- monoclinic Ag [#12], under biaxial strain of -2.4% in the (001) plane: PBE cell volume per atom 17.5 A^3/atom; vs observed: unstrained Ag (Fm-3m): volume 16.87 Å³/atom (diffraction)
- hexagonal PbTe [#194], -4.5% equibiaxial strain in (0001), other strain components zero: GFN1-xTB (tight binding) lowest ω_opt(Γ) (< 0 if imaginary) 76.32 1/cm
- Pt6PbSi2 [P-6]: PET-OMat-S (machine-learned potential) lowest ω_opt(Γ) (< 0 if imaginary) 20.40 1/cm
- Rb2Co3S4 [Fmmm]: r²SCAN cell volume per atom 22.0 A^3/atom